We ran r2SCAN on Cs2Zn3N2S (space group #4) and found that its volume is 25.0 Å³ per atom.
When Pb2La2O7 (space group #74) is calculated with r2SCAN, the volume is 15.2 Å³ per atom.
We ran r2SCAN+rVV10 on NaMn(OH)4 (space group P-1) and found that its volume is 8.9 Å³ per atom.
We ran r2SCAN on ZrWO4F2 (space group #1) and found that its volume is 15.5 Å³ per atom.
When KBiF4 (space group P21) is calculated with r2SCAN, the volume is 15.6 Å³ per atom.
When lithium nickelate (space group #74) is calculated with r2SCAN, the volume is 8.3 Å³ per atom.
When CsCl-type MnZn is calculated with r2SCAN, the volume is 14.1 Å³ per atom. As measured, MnZn (Pm-3m) has a volume of 14.47 Å³/atom (diffraction).
When Rb4Cu4S5 (space group #65) is calculated with r2SCAN, the volume is 24.7 Å³ per atom.